DFT results

Task: estimate the DFT-PBEsol result for triclinic RuCo3NiAg3 (space group #1) (P1-ordered, unlike-pair fraction 43%).
Answer: density of states within about 0.4 eV of the Fermi level 1.037 states/eV per atom, spin polarisation near the Fermi level -49.12 %, largest spin moment on one atom 1.808 μB and energy relative to the P1 order with 40% unlike pairs -0.193 meV/atom

Q: What does DFT (r2SCAN) give for cubic SnP2 (space group #205)?
A: The density of states within about 0.4 eV of the Fermi level is 0.190 states/eV per atom, the shear modulus (Hill average) is 43.79 GPa, the Young's modulus (Hill average) is 110.5 GPa, the elastic constant C11 is 129.7 GPa, the elastic constant C12 is 51.21 GPa and the elastic constant C44 is 47.12 GPa.

Task: estimate the r2SCAN+D3(BJ) result for trigonal InHBrI (space group #156).
Answer: density of states within about 0.4 eV of the Fermi level 0.250 states/eV per atom

Q: What does BEEF-vdW give for trigonal BaScRhO6 (space group #163) (biaxial ε∥ = -3%, (0001) plane) (remark: doubtful: the average over energy may be far from the value at the Fermi level itself, and can even change the other way)?
A: The density of states within about 0.4 eV of the Fermi level is 0.619 states/eV per atom and the spin polarisation near the Fermi level is 24.67 %.

Task: estimate the DFT-PBEsol result for orthorhombic Pt6Pd5Si (space group #65) (lattice fixed to that of Pt6Ni5Si).
Answer: density of states within about 0.4 eV of the Fermi level 0.935 states/eV per atom

Q: What does DFT (LDA) give for monoclinic Sc4ZrS (space group #15) (at a pressure of 2 GPa)?
A: The density of states within about 0.4 eV of the Fermi level is 1.071 states/eV per atom.

Task: estimate the PBEsol+SOC result for monoclinic UIr (space group #14) (+3% uniaxial strain parallel to [010]) (remark: doubtful).
Answer: density of states within about 0.4 eV of the Fermi level 2.400 states/eV per atom, largest spin moment on one atom 0.914 μB and largest orbital moment on one atom, in size 0.958 μB
When unstrained UIr (P21/c) is measured, the ordered moment is 0.6 μB (for U).

Task: estimate the DFT-PBEsol result for tetragonal CrAu6In (space group #123) (spins antiparallel between neighbouring (100) planes).
Answer: density of states within about 0.4 eV of the Fermi level 0.444 states/eV per atom, largest spin moment on one atom 3.603 μB and energy relative to the ferromagnetic start 17.73 meV per Cr atom

Q: What does optB88-vdW give for NbPdSi (space group Pnma)?
A: The density of states within about 0.4 eV of the Fermi level is 0.572 states/eV per atom.

Q: What does DFT-PBEsol give for rhombohedral Ti3CoS6 (space group #146) (R3-ordered, unlike-pair fraction 50%)?
A: The density of states within about 0.4 eV of the Fermi level is 0.616 states/eV per atom, the spin polarisation near the Fermi level is 5.60 %, the largest spin moment on one atom is 0.864 μB and the energy relative to the R-3 order is 67.14 meV/atom.

Task: estimate the DFT (r2SCAN) result for tetragonal Zr8C4O (space group #115) (biaxial ε∥ = +1%, (001) plane).
Answer: density of states within about 0.4 eV of the Fermi level 0.491 states/eV per atom, energy relative to the unstrained cell 3.625 meV/atom and mean in-plane stress, positive in tension 3.660 GPa

Task: estimate the DFT (r2SCAN) result for trigonal Co2Cu4Al9 (space group #164).
Answer: density of states within about 0.4 eV of the Fermi level 0.223 states/eV per atom

Task: estimate the r2SCAN+rVV10 result for trigonal Re2Pt2Se5Te3 (space group #156).
Answer: density of states within about 0.4 eV of the Fermi level 0.378 states/eV per atom and spin polarisation near the Fermi level -3.34 %

Q: What does MS-PBEl give for C14 TaCo2 (space group P63/mmc)?
A: The density of states within about 0.4 eV of the Fermi level is 1.298 states/eV per atom.

Task: estimate the rev-vdW-DF2 result for Ta2MnS2Se4 (space group P3m1) (spins alternating (0001) planes).
Answer: density of states within about 0.4 eV of the Fermi level 0.657 states/eV per atom, largest spin moment on one atom 2.575 μB and energy relative to the ferromagnetic start -2.82 meV per Mn atom

Task: estimate the GFN1-xTB (tight binding) result for rhombohedral PbSi7C3Ge5 (space group #160).
Answer: density of states within about 0.4 eV of the Fermi level 0.102 states/eV per atom

Task: estimate the DFT-PBEsol result for monoclinic Fe3Ir2Pt4Ni3 (space group #10).
Answer: density of states within about 0.4 eV of the Fermi level 1.044 states/eV per atom, spin polarisation near the Fermi level -11.79 % and largest spin moment on one atom 3.083 μB

Q: What does DFT (r2SCAN) give for tetragonal Hf4CO2N (space group #123) (lattice fixed to that of Ti4CO2N)?
A: The density of states within about 0.4 eV of the Fermi level is 0.269 states/eV per atom.

Q: What does DFT (r2SCAN) give for orthorhombic LaYScGaC (space group #47) (biaxial ε∥ = -0.8%, (001) plane)?
A: The density of states within about 0.4 eV of the Fermi level is 0.441 states/eV per atom, the energy relative to the unstrained cell is 1.563 meV/atom and the mean in-plane stress, positive in tension is -1.317 GPa.

Task: estimate the BLYP result for orthorhombic Al8SiCN4S2 (space group #38) (-3% uniaxial strain parallel to [100]).
Answer: density of states within about 0.4 eV of the Fermi level 0.119 states/eV per atom

Q: What does DFT (r2SCAN) give for orthorhombic Y6AsS4 (space group #63)?
A: The density of states within about 0.4 eV of the Fermi level is 0.546 states/eV per atom.

Q: What does DFT (r2SCAN) give for tetragonal Co3GaAl2 (space group #123)?
A: The density of states within about 0.4 eV of the Fermi level is 0.501 states/eV per atom.

Q: What does DFT-PBEsol give for AgBi2F8 (space group C2/m) (at 5 GPa)?
A: The density of states within about 0.4 eV of the Fermi level is 0.425 states/eV per atom.

Task: estimate the rVV10 result for monoclinic HfZrVTe6 (space group #8) (spins antiparallel between neighbouring (010) planes).
Answer: density of states within about 0.4 eV of the Fermi level 0.540 states/eV per atom and largest spin moment on one atom 1.638 μB

Q: What does DFT-PBEsol give for monoclinic Mn5B2 (space group #15) (+3% uniaxial strain parallel to [010])?
A: The density of states within about 0.4 eV of the Fermi level is 1.080 states/eV per atom, the spin polarisation near the Fermi level is 8.61 %, the largest spin moment on one atom is 1.104 μB, the energy relative to the unstrained cell is 6.633 meV/atom and the uniaxial stress, positive in tension is 7.790 GPa.

Q: What does DFT (r2SCAN) give for Co6HfZr2Si6 (space group C2/m) (+3.6% shear strain between [010] and [001])?
A: The density of states within about 0.4 eV of the Fermi level is 0.505 states/eV per atom, the energy relative to the unstrained cell is 7.905 meV/atom and the shear stress is 5.343 GPa.

Task: estimate the AM05 result for cubic LaAg3O4 (space group #223).
Answer: density of states within about 0.4 eV of the Fermi level 0.342 states/eV per atom

Q: What does DFT-PBEsol give for TiNbS4 (space group C2/m)?
A: The density of states within about 0.4 eV of the Fermi level is 0.359 states/eV per atom.

Task: estimate the N12 result for rhombohedral Sc3Ti5N8 (space group #166) (+1% uniaxial strain parallel to [1-100]).
Answer: density of states within about 0.4 eV of the Fermi level 0.385 states/eV per atom

Task: estimate the AM05 result for MgMnIr2 (space group R-3m).
Answer: density of states within about 0.4 eV of the Fermi level 0.598 states/eV per atom and largest spin moment on one atom 3.113 μB

Q: What does DFT (r2SCAN) give for monoclinic Y3Sc3P2As3Sb (space group #8)?
A: The density of states within about 0.4 eV of the Fermi level is 0.119 states/eV per atom.

Task: estimate the DFT (r2SCAN) result for Ta2WFe (space group P4/mmm) (no spin).
Answer: density of states within about 0.4 eV of the Fermi level 0.709 states/eV per atom